Simulation summary

GGA-PBEsol gives trigonal Ti2TaC2N (P-3m1, No. 164) (in the Hf2TaC2N lattice) a density of states within about 0.2 eV of the Fermi level of 0.400 states/eV per atom. r2SCAN meta-GGA gives trigonal SrZn2Sb2 (P-3m1, No. 164) a density of states within about 0.2 eV of the Fermi level of 0.018 states/eV per atom. GGA-PBEsol gives hexagonal WC (P-6m2) a density of states within about 0.2 eV of the Fermi level of 0.145 states/eV per atom, a Drude plasma energy (mean over directions) of 3.322 eV, a Drude plasma energy (in the basal plane) of 3.362 eV, a Drude plasma energy (along c) of 3.240 eV, a resistivity times mean free path, ρλ (mean over directions) of 24.74 10⁻¹⁶ Ω m² and a resistivity times mean free path, ρλ (in the basal plane) of 23.41 10⁻¹⁶ Ω m². r2SCAN meta-GGA predicts that cubic Laves phase CaIr2 (in the YIr2 lattice) has a density of states within about 0.2 eV of the Fermi level of 0.895 states/eV per atom. GGA-PBEsol gives trigonal AuAg2Sb (P-3m1, No. 164) a density of states within about 0.2 eV of the Fermi level of 0.326 states/eV per atom, a mean Fermi velocity of 9.912 10⁵ m/s, a Drude plasma energy (mean over directions) of 7.740 eV, a Drude plasma energy (in the basal plane) of 8.154 eV, a Drude plasma energy (along c) of 6.839 eV and a resistivity times mean free path, ρλ (mean over directions) of 10.06 10⁻¹⁶ Ω m². Experiment gives unstrained RuO2 (P42/mnm) a plasma energy of 5.22 eV (Drude term of Drude-Lorentz fit, bulk) and a plasma energy of 3.16 eV (in the basal plane, reflectivity). GGA-PBEsol predicts that rutile-type ruthenium dioxide (biaxial ε_∥ = -3%, (001) plane) has a density of states within about 0.2 eV of the Fermi level of 0.508 states/eV per atom, a Drude plasma energy (mean over directions) of 3.577 eV, a Drude plasma energy (in the basal plane) of 3.601 eV, a Drude plasma energy (along c) of 3.529 eV, a resistivity times mean free path, ρλ (mean over directions) of 12.34 10⁻¹⁶ Ω m² and a resistivity times mean free path, ρλ (in the basal plane) of 12.50 10⁻¹⁶ Ω m². GGA-PBE predicts that rock-salt LaTe (Fm-3m) has a density of states within about 0.2 eV of the Fermi level of 0.607 states/eV per atom and a mean Fermi velocity of 7.885 10⁵ m/s. r2SCAN meta-GGA gives tetragonal IrRhAl2 (P4/mmm, No. 123) a density of states within about 0.2 eV of the Fermi level of 0.273 states/eV per atom and a mean Fermi velocity of 4.717 10⁵ m/s. DFT-LDA predicts that cubic TaW3 (Pm-3m, No. 221) (in the TaCo3 lattice) has a density of states within about 0.2 eV of the Fermi level of 0.980 states/eV per atom and a mean Fermi velocity of 4.922 10⁵ m/s. GGA-PBEsol predicts that B2 CuZn (biaxial ε_∥ = +1%, (111) plane) has a density of states within about 0.2 eV of the Fermi level of 0.246 states/eV per atom, a mean Fermi velocity of 12.88 10⁵ m/s, a Drude plasma energy (mean over directions) of 9.735 eV, a Drude plasma energy (in the basal plane) of 9.727 eV, a Drude plasma energy (along c) of 9.749 eV and a resistivity times mean free path, ρλ (mean over directions) of 7.050 10⁻¹⁶ Ω m². revTPSS predicts that tetragonal titanium diselenide (I41/amd, No. 141) (remark: doubtful) has a density of states within about 0.2 eV of the Fermi level of 0.373 states/eV per atom. In experiments on Ba (Im-3m), the shear modulus is 5 GPa, the Young's modulus is 12.4 GPa (BCC, 298 K), the C11 is 12.6 GPa (single crystal) and the C12 is 8 GPa (single crystal). GGA-PBEsol gives barium-I a density of states within about 0.2 eV of the Fermi level of 1.288 states/eV per atom, a mean Fermi velocity of 3.785 10⁵ m/s, a shear modulus (Hill average) of 6.41 GPa, a Young's modulus (Hill average) of 15.65 GPa, an elastic constant C11 of 12.88 GPa and an elastic constant C12 of 7.54 GPa. GGA-PBE gives cubic LiAu5 (F-43m, No. 216) a density of states within about 0.2 eV of the Fermi level of 0.202 states/eV per atom. r2SCAN meta-GGA predicts that hexagonal MoIr3 (P-6m2, No. 187) has a density of states within about 0.2 eV of the Fermi level of 0.805 states/eV per atom, a mean Fermi velocity of 4.898 10⁵ m/s, a Drude plasma energy (mean over directions) of 6.756 eV, a Drude plasma energy (in the basal plane) of 7.476 eV, a Drude plasma energy (along c) of 5.017 eV and a resistivity times mean free path, ρλ (mean over directions) of 6.712 10⁻¹⁶ Ω m². GGA-PBEsol gives tetragonal Hf2Ge (I4/mcm, No. 140) (biaxial ε_∥ = -0.75%, (001) plane) a density of states within about 0.2 eV of the Fermi level of 0.389 states/eV per atom, a Drude plasma energy (mean over directions) of 3.912 eV, a Drude plasma energy (in the basal plane) of 3.005 eV, a Drude plasma energy (along c) of 5.278 eV, a resistivity times mean free path, ρλ (mean over directions) of 17.06 10⁻¹⁶ Ω m² and a resistivity times mean free path, ρλ (in the basal plane) of 26.27 10⁻¹⁶ Ω m². GGA-PBEsol gives fluorite-type NbH2 (Fm-3m) (-1.2% uniaxial strain along [001]) a density of states within about 0.2 eV of the Fermi level of 0.321 states/eV per atom, a mean Fermi velocity of 5.553 10⁵ m/s, a Drude plasma energy (mean over directions) of 6.066 eV, a Drude plasma energy (in the basal plane) of 6.120 eV, a Drude plasma energy (along c) of 5.955 eV and a resistivity times mean free path, ρλ (mean over directions) of 7.997 10⁻¹⁶ Ω m². GGA-PBE gives hexagonal CaCu5 (P6/mmm, No. 191) a density of states within about 0.2 eV of the Fermi level of 0.417 states/eV per atom. BLYP gives Heusler NbRu2Al a density of states within about 0.2 eV of the Fermi level of 0.084 states/eV per atom. SCAN predicts that AlB2-type HfB2 (P6/mmm) has a density of states within about 0.2 eV of the Fermi level of 0.095 states/eV per atom. r2SCAN meta-GGA gives L12 MgAg3 (biaxial ε_∥ = -2.4%, (001) plane) a density of states within about 0.2 eV of the Fermi level of 0.261 states/eV per atom, a mean Fermi velocity of 12.71 10⁵ m/s, a Drude plasma energy (mean over directions) of 8.967 eV, a Drude plasma energy (in the basal plane) of 8.865 eV, a Drude plasma energy (along c) of 9.168 eV and a resistivity times mean free path, ρλ (mean over directions) of 8.575 10⁻¹⁶ Ω m². WC predicts that alpha-Ta2C (P-3m1) (-3.6% biaxial strain in the (0001) plane) has a density of states within about 0.2 eV of the Fermi level of 0.217 states/eV per atom. RPBE predicts that L10 AuCu (P4/mmm, No. 123) (biaxial ε_∥ = +0.5%, (001) plane) has a density of states within about 0.2 eV of the Fermi level of 0.264 states/eV per atom and a mean Fermi velocity of 13.43 10⁵ m/s. GGA-PBE gives TaGaN2 (P3m1) a density of states within about 0.2 eV of the Fermi level of 0.438 states/eV per atom and a mean Fermi velocity of 3.849 10⁵ m/s. GGA-PBEsol gives trigonal Li2F (P-3m1, No. 164) (in the Ag2F lattice) a density of states within about 0.2 eV of the Fermi level of 0.139 states/eV per atom, a Drude plasma energy (mean over directions) of 4.085 eV, a Drude plasma energy (in the basal plane) of 4.928 eV, a Drude plasma energy (along c) of 1.215 eV, a resistivity times mean free path, ρλ (mean over directions) of 23.92 10⁻¹⁶ Ω m² and a resistivity times mean free path, ρλ (in the basal plane) of 16.43 10⁻¹⁶ Ω m².